rutile manganese(II) fluoride / B3LYP (remark: without LO-TO splitting) / highest-frequency Γ mode without LO–TO splitting: 463 1/cm; vs expt.: highest zone-centre phonon 480.5 cm⁻¹ (rutile, antiferromagnetic, 5 K, Raman scattering)
MgS (F-43m) / LAK / unit-cell parameter a: 5.660 Å; vs expt.: a = 5.62 Å (zincblende)
γ-CuBr (F-43m) / optB88-vdW (remark: without LO-TO splitting) / highest-frequency Γ mode without LO–TO splitting: 126 1/cm; vs expt.: highest zone-centre phonon 138 cm⁻¹ (single crystal, 80 K, Raman)
orthorhombic BaFeF<sub>4</sub> (Cmc2<sub>1</sub>) / r2SCAN0 / spin magnetic moment μ<sub>S</sub> on the iron atom: 3.45 μB; vs expt.: ordered moment 4.2 μB (for Fe)
1T-TiS2 (P-3m1) / vdW-DF-cx / calculated bandgap: 0.00 eV; vs expt.: optical gap 0.7 eV (C6, 298 K, Ti1+xS2, x near 0)
B2 HfRh / r²SCAN / P-wave velocity: 4.00 km/s / transverse sound velocity: 1.22 km/s / Debye temperature θ<sub>D</sub>: 139 K; vs expt.: HfRh (phase not stated): Debye temperature 270 K (calorimetric, annealed 3 h at 1600 °C, low-temperature specific heat)
tetragonal Rb<sub>2</sub>Cu<sub>2</sub>TiS<sub>4</sub> (P4<sub>2</sub>/mcm) / r2SCANh / enthalpy of formation: -1.28 eV atom⁻¹
alpha-tin selenide / HSE06 / unit-cell parameter a: 11.649 Å / lattice constant b: 4.131 Å / cell length c: 4.599 Å; vs expt.: a = 4.19, b = 4.46, c = 11.57 Å (orthorhombic layered, on the paper's own axes)
zinc-blende aluminum nitride / OFR2 / enthalpy of formation: -1.48 eV atom⁻¹; vs expt.: AlN (hexagonal, P63mc): formation enthalpy -318 kJ/mol (298 K)
pyrochlore yttrium dititanate / r²SCAN / atomization energy per atom: 7.04 eV atom⁻¹
hexagonal cesium arsenide (P6<sub>3</sub>cm), r2SCAN+rVV10 optimized structure / an optimally tuned hybrid with spin-orbit coupling / calculated E<sub>g</sub> (direct): 0.91 eV
gamma-silicon nitride / HSE06 / Debye temperature θ<sub>D</sub>: 1337 K; vs expt.: Si3N4 (phase not stated): Debye temperature 1150 K
sylvanite (AgAuTe<sub>4</sub>) / r2SCAN+D3 / isotropic shear modulus: 20.9 GPa / Young's modulus (isotropic average): 52.3 GPa / isotropic Poisson's ratio: 0.253 / elastic stiffness constant C<sub>11</sub>: 64.0 GPa / elastic stiffness constant C<sub>12</sub>: 26.7 GPa / elastic stiffness constant C<sub>13</sub>: 23.5 GPa
hexagonal Gd<sub>5</sub>Si<sub>3</sub> (P6<sub>3</sub>/mcm) / HSEsol / atomic volume: 24.9 Å³ per atom; vs expt.: volume 25.19 Å³/atom (diffraction)
monoclinic BaIn<sub>2</sub>O<sub>4</sub> (P2<sub>1</sub>/c) / PBE+D3 / unit-cell parameter a: 10.463 Å / lattice constant b: 5.878 Å / cell length c: 14.527 Å / unit-cell angle β: 109.86 deg
omeiite (OsAs2) (Pnnm) / revPBE+D3 / atomic volume: 16.6 Å³ per atom; vs expt.: volume 16.66 Å³/atom (298 K, diffraction)
monoclinic phosphorus pentaselenide (P2<sub>1</sub>/c) / HSE06+D3 / unit-cell parameter a: 6.831 Å / lattice constant b: 19.806 Å / cell length c: 5.592 Å / unit-cell angle β: 113.67 deg
orthorhombic Re<sub>2</sub>P (Pnma) / PBE / enthalpy of formation: -0.30 eV atom⁻¹
trigonal lithium hexafluorozirconate / r²SCAN / atomization energy per atom: 5.26 eV atom⁻¹
monoclinic Ag<sub>2</sub>MoI<sub>4</sub>O<sub>14</sub> (C2/c) / PBE+D3 / atomic volume: 14.7 Å³ per atom; vs expt.: volume 14.80 Å³/atom (293 K, diffraction)
nickel orthosilicate spinel / r2SCANh / unit-cell parameter a: 8.025 Å; vs expt.: a = 8.044 Å (single crystal, 296 K, single-crystal X-ray diffraction at 23 C)
brucite (magnesium hydroxide) / HSE06+D3 / static ε<sub>r</sub>: 7.2; vs expt.: static permittivity 8.9 (brucite)
brannerite-type MgV2O6 (C2/m) / PBE+D3 / unit-cell parameter a: 9.402 Å / lattice constant b: 3.432 Å / cell length c: 6.838 Å / unit-cell angle β: 111.57 deg; vs expt.: a = 9.279, b = 3.502, c = 6.731 Å (powder, X-ray diffraction, on the paper's own axes)
defect chalcopyrite cadmium indium telluride (I-4), r2SCAN+rVV10 optimized structure / G0W0 from PBE / calculated E<sub>g</sub> (direct): 1.65 eV; vs expt.: smallest direct gap 1.25 eV (293 K, unpolarized, optical absorption)
cubic ScNi (Pm-3m) / rev-vdW-DF2 / unit-cell parameter a: 3.142 Å; vs expt.: a = 3.171 Å (diffraction)
orthorhombic LaGaO3 (Pnma) / BLYP / bulk elastic modulus: 140 GPa; vs expt.: bulk modulus 165 GPa (second-order Birch-Murnaghan fit to published V-P data)
cubic Co<sub>2</sub>MnSn (Fm-3m) / r2SCAN+rVV10 / atomic volume: 13.0 Å³ per atom; vs expt.: volume 13.57 Å³/atom (diffraction)
monoclinic potassium chlorate (P2<sub>1</sub>/m) / AM05 / unit-cell parameter a: 4.719 Å / lattice constant b: 5.717 Å / cell length c: 7.397 Å / unit-cell angle β: 110.52 deg; vs expt.: a = 4.657, b = 5.591, c = 7.099 Å (single crystal, single-crystal X-ray diffraction, on the paper's own axes)
brownmillerite-type dicalcium ferrite / B3LYP (remark: in its own antiferromagnetic order) / net magnetization: 0.00 Bohr magnetons per atom
hexagonal Lu<sub>5</sub>Sn<sub>3</sub> (P6<sub>3</sub>/mcm) / vdW-DF3-opt2 / enthalpy of formation: -0.67 eV atom⁻¹
hexagonal tungsten tetraboride (P6<sub>3</sub>/mmc) / revPBE / isotropic shear modulus: 207 GPa / Young's modulus (isotropic average): 501 GPa / isotropic Poisson's ratio: 0.210 / elastic stiffness constant C<sub>11</sub>: 542 GPa / elastic stiffness constant C<sub>12</sub>: 115 GPa / elastic stiffness constant C<sub>13</sub>: 99.3 GPa
monoclinic Rb<sub>3</sub>Ta<sub>2</sub>AsS<sub>11</sub> (Cc) / r2SCANh / atomic volume: 27.1 Å³ per atom; vs expt.: volume 25.67 Å³/atom (100 K, diffraction)